With r²SCAN, we obtain for Ge2MoN4 in P21/m, No. 11 an E_form of -0.1 eV per atom.
Experimentally, As2Pt (Pa-3) has a formation enthalpy of -175.7 kJ/mol (powder, 298 K, torsion effusion decomposition pressures). With r2SCAN+rVV10, we obtain for As2Pt in Pbca, No. 61 an E_form of -0.6 eV per atom.
Calculations on Al4N5Sc in R3m, No. 160 with r²SCAN yield an E_form of -1.7 eV per atom.
Calculations on Co2Pt7 in P-31m, No. 162 with r²SCAN yield an E_form of -0.1 eV per atom.
Calculations on Cs5Rb10Cu15SbO4(AsO4)9 in Cm with r²SCAN yield an E_form of -1.4 eV per atom.
Calculations on CdHg5S4Te2 in C2, No. 5 with r2SCAN+rVV10 yield an E_form of -0.3 eV per atom.
With r²SCAN, we obtain for Si3O6S in P1 an E_form of -2.7 eV per atom.
With PBEsol, we obtain for Dy6Ni16Si7 in Fm-3m, No. 225 an E_form of -0.7 eV per atom.
With r2SCAN+rVV10, we obtain for Be2GeSiAs4 in P21 an E_form of -0.3 eV per atom.
Calculations on InTe4Th5 in P2/m, No. 10 (treated as non-magnetic) with r2SCAN+rVV10 yield an E_form of -1.1 eV per atom.
With r²SCAN, we obtain for Heusler Pd2SnYb an E_form of -0.8 eV per atom.
With r2SCAN+rVV10, we obtain for HgI3Rb in P21/c, No. 14 an E_form of -0.9 eV per atom.